DFT results

formula  space group  system  method  remark  result  measured
La4PdPtSi6  C2, monoclinic  -  GGA-PBEsol  -  volume 21.1 Å³ per atom  -
BaC2Fe2  I4/mmm, tetragonal  +1.5% isotropic strain within the (001) plane  HSE06 hybrid DFT  -  density of states within about 0.2 eV of the Fermi level 0.196 states/eV per atom; energy relative to the unstrained cell 8.313 meV/atom; mean in-plane stress, positive in tension 6.419 GPa  -
Sn4S7Se  R3m  -  SCAN  doubtful: it includes the strain energy of another functional's geometry  energy of formation -0.45 eV per atom  -
Au3Zn  I4/mmm  -  GGA-PBEsol  -  volume 16.3 Å³ per atom  Au3Zn (Cmce): volume = 16.26 Å³/atom (diffraction)
ordered SrTa0.5Nb0.5F7  Pm, monoclinic  +1.5% isotropic strain within the (001) plane  r2SCAN meta-GGA  -  static permittivity 9.0  -
AgGaSn2  P4/mmm, tetragonal  -  SCAN+rVV10  doubtful  mean Fermi velocity 9.362 10⁵ m/s  -
LaMgAg  I4/mmm  -  PBEsol+SOC  -  density of states within about 0.2 eV of the Fermi level 1.002 states/eV per atom  -
SrCaI2Br2  P-1  -  SCAN  doubtful: it includes the strain energy of another functional's geometry  energy of formation -2.22 eV per atom  -
ordered Sr0.5Ca0.5Ir2Ge2  Cmmm, orthorhombic  -  HSE06 hybrid DFT  without LO-TO splitting  top optical phonon 267 cm⁻¹  -
GeIrTa  P-62m, hexagonal  -  HSE06 hybrid DFT  doubtful: it includes the strain energy of another functional's geometry  energy of formation -0.52 eV per atom  -
K2Li4AsSb  Pmm2  -  WC  -  volume 25.1 Å³ per atom  -
zinc-blende NSc  -  -  AM05  -  volume 14.3 Å³ per atom  NSc (Fm-3m): volume = 10.94 Å³/atom (diffraction)